Task: estimate the HSE06 hybrid DFT result for tetragonal CuAlTiSe$_4$ [I$\bar{4}$].
Answer: volume 24.4 Å³ per atom

Experimentally, unstrained BaIn2O4 (monoclinic, P21/c) has a band gap of 2.8 eV (powder, diffuse reflectance).
Task: estimate the TPSSh result for monoclinic BaIn$_2$O$_4$ [P2$_1$/m] ((100)-plane biaxial strain: +0.8%).
Answer: theoretical smallest direct gap 3.266 eV